Crystal & Space group & Case & measured & Method & Remark & Result \\
\hline
Hf₃Ni intermetallic & #194 & pressurized to 5 GPa & - & PBEsol & - & density of states within about 0.2 eV of the Fermi level 1.073 states/eV per atom \\
lithium silver fluoride (LiAgF₂) & #166 & -2% uniaxial strain parallel to [11̄00] & - & MACE-MPA-0 (machine-learned potential) & - & energy relative to the unstrained cell 1.281 meV/atom; uniaxial stress, positive in tension -1.646 GPa \\
Sn₃SeTe₂ & #164 & under biaxial strain of +2.4% in the (0001) plane & - & PBEsol & - & lowest optical phonon at the zone centre (negative if imaginary) -30.87 cm⁻¹ \\
magnesium zinc tin oxide (MgZnSn₂O₆) & #146 & pressurized to 8 GPa & - & PBEsol & - & static dielectric constant 11.3 \\
SrGa2 & P6/mmm & -3% uniaxial strain along [1-100] & - & optB88-vdW & - & volume 25.8 Å³/atom \\
Ag3CuIn8 & C222 & - & - & r2SCAN & - & lattice constant a 5.584 Å; lattice constant b 9.530 Å; lattice constant c 9.786 Å; density 8.327 g/cm³; mean distance to the nearest neighbour 2.860 Å; shortest distance from Cu to its first shell of neighbours 2.792 Å \\
VSnSSe₃ & #6 & - & - & PBE+D3(BJ) & - & density of states within about 0.2 eV of the Fermi level 0.511 states/eV per atom; spin polarisation near the Fermi level 52.51 %; largest spin moment on one atom 0.872 μB \\
zinc indium oxide (ZnIn₂O₄) & #62 & - & - & PBEsol & - & lattice constant a 10.42 Å; lattice constant b 3.291 Å; lattice constant c 10.51 Å; density 6.612 g/cm³; mean distance to the nearest neighbour 2.002 Å; shortest distance from O to its first shell of neighbours 1.847 Å \\
KInSe2 & I-42d & -1% biaxial strain in the (001) plane & unstrained KInSe2 (C2/c): volume 31.17 Å³/atom (diffraction) & PBE & - & volume 34.6 Å³/atom \\
CdZnSeTe & #156 & under biaxial strain of +3% in the (101̄0) plane & - & PBE & - & lattice constant c 7.365 Å; density 5.236 g/cm³; mean distance to the nearest neighbour 2.606 Å; shortest distance from Te to its first shell of neighbours 2.676 Å; longest distance from Te to its first shell of neighbours 2.909 Å; strain normal to the (10-10) plane -2.435 % \\
zirconium titanium tantalum silicide (ZrTiTa₂Si₂) & #38 & pressurized to 6 GPa & - & LAK & - & density of states within about 0.2 eV of the Fermi level 0.684 states/eV per atom \\
yttrium tantalum oxide (YTaO₄) & #115 & - & YTaO4 (M fergusonite (monoclinic)): highest zone-centre phonon 825 cm⁻¹ (Raman-active modes only, Raman spectroscopy) & PET-OMat-S (machine-learned potential) & without LO-TO splitting & highest zone-center phonon 650 cm-1 \\
SrWO₂Se & #123 & - & - & PET-OMat-S (machine-learned potential) & - & volume 18.6 Å³/atom \\
AgCu₂Al intermetallic & #160 & pressurized to 4.5 GPa & - & PBEsol & - & density of states within about 0.2 eV of the Fermi level 0.265 states/eV per atom \\
hafnium vanadium nitride (HfVN₂) & #174 & - & - & PET-OMat-S (machine-learned potential) & - & shear modulus (Hill average) 125.1 GPa; Young's modulus (Hill average) 321.1 GPa; elastic constant C11 397.3 GPa; elastic constant C12 200.9 GPa; elastic constant C13 121.4 GPa; elastic constant C33 540.9 GPa \\
Pb₂SiSe₄ & #14 & +3% strain along the [001] axis, no transverse cell relaxation & - & PBE & - & energy relative to the unstrained cell 1.701 meV/atom; uniaxial stress, positive in tension 0.606 GPa \\
cubic perovskite PbZrO₃ & - & - & - & PW91 & doubtful: it includes the strain energy of another functional's geometry & formation energy -2.49 eV/atom \\
orthorhombic ZnSiN₂ & #33 & - & - & HSE03 & - & theoretical smallest direct gap 4.929 eV \\
lead zinc telluride (PbZnTe₂) & #156 & - & - & vdW-DF-cx & - & theoretical smallest direct gap 1.237 eV \\
scandium niobium hydride (ScNbH₂) & #47 & +2.4% uniaxial strain parallel to [100] & - & r2SCAN & - & volume 11.8 Å³/atom \\
calcite-type FeBO3 & R-3c & - & ordered moment 4.7 μB (for Fe, 77 K) & PBE & not the ground state & largest spin moment on one atom 3.921 μB \\
hafnium titanium tantalum nitride (HfTiTa₂N₄) & #10 & - & - & PBEsol & - & density of states within about 0.2 eV of the Fermi level 0.383 states/eV per atom \\
4H-SiC & P63mc & started as P63mc (form 1) & electronic permittivity 6.78 (4-layer polytype, along c, fit to measured refractive indices), refractive index 2.6 (4H); SiC (4-layer polytype, P63mc): size of the birefringence 0.0543 (doped, at 584 nm, interference fringes in a prism) & PBE+D3(BJ) & - & mean electronic relative permittivity 7.084; long-wavelength refractive index (mean over directions) 2.662; birefringence (extraordinary less ordinary index) 0.056 \\
lead hafnium oxide (PbHfO₃) & #99 & - & - & PBE & - & formation energy -2.61 eV/atom \\